DFT results

tetragonal GaAlN2 (P4/mmm, tetragonal) (-0.75% [110] uniaxial strain) was studied in DFT-PBEsol, where its shear modulus (Hill average) equals 185.1 GPa, its Young's modulus (Hill average) equals 446.0 GPa, its energy relative to the unstrained cell equals 0.518 meV/atom, its uniaxial stress, positive in tension equals -2.258 GPa and its Poisson's ratio (Hill average) equals 0.205. Within PET-OMAD-S (machine-learned potential), fcc strontium is found to have a shear modulus (Hill average) of 6.41 GPa, a Young's modulus (Hill average) of 16.25 GPa, an elastic constant C11 of 14.97 GPa, an elastic constant C12 of 9.98 GPa, an elastic constant C44 of 11.80 GPa and a Poisson's ratio (Hill average) of 0.267. When Sr (Fm-3m) is measured, the shear modulus is 6.08 GPa (fcc, 298 K, annealed), the Young's modulus is 15.7 GPa (fcc, 300 K, annealed), the C11 is 14.7 GPa (single crystal, 298 K), the C12 is 12.04 GPa (from measured phonon spectra), the C44 is 9.9 GPa (from measured phonon spectra) and the Poisson's ratio is 0.28 (fcc, polycrystal). trigonal NbSiC2 (P3m1, trigonal) was studied in PET-OMat-S (machine-learned potential), where its shear modulus (Hill average) equals 75.62 GPa, its Young's modulus (Hill average) equals 199.6 GPa, its elastic constant C11 equals 332.8 GPa, its elastic constant C12 equals 126.1 GPa, its elastic constant C13 equals 86.70 GPa and its elastic constant C33 equals 397.1 GPa. cubic perovskite cesium calcium fluoride (Pm-3m, cubic) was studied in PET-OMAD-S (machine-learned potential), where its shear modulus (Hill average) equals 29.90 GPa, its Young's modulus (Hill average) equals 75.41 GPa, its elastic constant C11 equals 106.1 GPa, its elastic constant C12 equals 25.88 GPa, its elastic constant C44 equals 24.51 GPa and its Poisson's ratio (Hill average) equals 0.261. Measurements on CsCaF3 (Pm-3m) find a shear modulus of 30.6 GPa (Voigt average of measured elastic constants), a C11 of 102 GPa, a C12 of 25.3 GPa and a C44 of 25.5 GPa. 2H-tin disulfide (pressurized to 6 GPa) was studied in PBE+D3(BJ), where its shear modulus (Hill average) equals 36.05 GPa, its Young's modulus (Hill average) equals 93.53 GPa, its elastic constant C11 equals 163.8 GPa, its elastic constant C12 equals 55.85 GPa and its elastic constant C13 equals 51.16 GPa. Within PET-OMAD-S (machine-learned potential), MgAgAs-type LuNiSb is found to have a shear modulus (Hill average) of 54.21 GPa, a Young's modulus (Hill average) of 139.2 GPa, an elastic constant C11 of 205.3 GPa, an elastic constant C12 of 57.95 GPa, an elastic constant C44 of 44.07 GPa and a Poisson's ratio (Hill average) of 0.283. Within DFT-PBEsol, tetragonal platinum(II) sulfide (P42/mmc, tetragonal) (pressurized to 5 GPa) is found to have a shear modulus (Hill average) of 30.15 GPa, a Young's modulus (Hill average) of 85.47 GPa, an elastic constant C11 of 233.4 GPa, an elastic constant C12 of 83.93 GPa and an elastic constant C13 of 168.7 GPa. cubic cesium hexachlorogermanate (Fm-3m, cubic) was studied in DFT-PBEsol, where its shear modulus (Hill average) equals 6.26 GPa, its Young's modulus (Hill average) equals 15.93 GPa, its elastic constant C11 equals 17.99 GPa, its elastic constant C12 equals 8.46 GPa and its elastic constant C44 equals 7.52 GPa. B1 lithium fluoride (pressurized to 15 GPa) was studied in DFT-PBEsol, where its shear modulus (Hill average) equals 82.30 GPa, its Young's modulus (Hill average) equals 204.9 GPa, its elastic constant C11 equals 259.6 GPa, its elastic constant C12 equals 71.03 GPa and its elastic constant C44 equals 75.16 GPa. In the lab, LiF (Fm-3m) at ambient pressure shows a shear modulus of 45 GPa, a Young's modulus of 112 GPa and a C12 of 42.4 GPa (single crystal). In the lab, LiF (cubic, Fm-3m) at ambient pressure shows a C11 of 111 GPa (single crystal, 298 K) and a C44 of 63.5 GPa (single crystal, 298 K). tetragonal NbWSi4 (P4/mmm, tetragonal) was studied in PET-OMAD-S (machine-learned potential), where its shear modulus (Hill average) equals 135.5 GPa, its Young's modulus (Hill average) equals 326.9 GPa, its elastic constant C11 equals 309.9 GPa, its elastic constant C12 equals 126.1 GPa, its elastic constant C13 equals 100.4 GPa and its elastic constant C33 equals 401.0 GPa. Within DFT-PBEsol, rocksalt indium nitride (Fm-3m, cubic) is found to have a shear modulus (Hill average) of 104.8 GPa, a Young's modulus (Hill average) of 263.1 GPa, an elastic constant C11 of 286.8 GPa, an elastic constant C12 of 126.1 GPa, an elastic constant C44 of 125.1 GPa and a highest zone-centre vibration of the computed cell of 478.3 cm⁻¹. Within MACE-MPA-0 (machine-learned potential), tetragonal Ta3Ru2Al (P4/mmm, tetragonal) is found to have a shear modulus (Hill average) of 77.21 GPa, a Young's modulus (Hill average) of 203.7 GPa, an elastic constant C11 of 335.8 GPa, an elastic constant C12 of 147.1 GPa, an elastic constant C13 of 132.8 GPa and an elastic constant C33 of 228.5 GPa.